Computed values

Compound, Space group, Case, experiment, Theory, Remark, Result
tetragonal LiCd2AlTe4, I-42m, -, -, HSE06+D3, -, formation energy from the elements -0.6 eV atom⁻¹
hexagonal Nb3Mo2Si3C (21-30) surface, P63/mcm, -, -, r2SCAN, -, surface energy γ 2.4 J m⁻²
hexagonal CsTh4IrSi11, P-6m2, -, -, r2SCAN, -, V/N 25 Å³/atom
tetragonal Mn2Ga5, P4/mbm, -, "volume = 15.19 Å³/atom (293 K, diffraction)", r2SCAN, -, V/N 15 Å³/atom
monoclinic NaCaBiMoO6 (100) surface, P21, -, -, r2SCAN, perhaps lowered by a distortion, surface energy γ 0.6 J m⁻²
orthorhombic SmScS3 (121) surface, Pnma, alternative termination, -, r2SCAN, -, surface energy γ 0.8 J m⁻²
tetragonal Nb5AlSb2, I4/mcm, -, -, r2SCAN, -, net magnetization 0.0 μ_B/atom
monoclinic Mg3Sc6Hf2Te16, C2/m, -, -, r2SCAN+rVV10, -, energy to create one tellurium vacancy on a crystal facet 3.04 eV
cubic Bi3ScS6, Ia-3, -, -, r2SCAN+rVV10, -, formation energy from the elements -0.8 eV atom⁻¹
orthorhombic Sr5N3 (010) surface, Cmcm, -, -, r2SCAN, "on (010), C next to Sr, H to N", r2SCAN dissociative adsorption energy of CH4 (adjacent fragments) -1.24 eV
K4ZnO3, P-1, interstitial O, -, r2SCAN, -, O binding energy (one added atom) 0.50 eV; volume occupied by a single inserted O atom 14.5 Å3; M_tot(host cell + one O atom) − M_tot(host cell) 0.00 μB
monoclinic AgZnInSe3, Cm, -, -, r2SCAN+rVV10, -, shear modulus μ 17 GPa; Young's modulus 46 GPa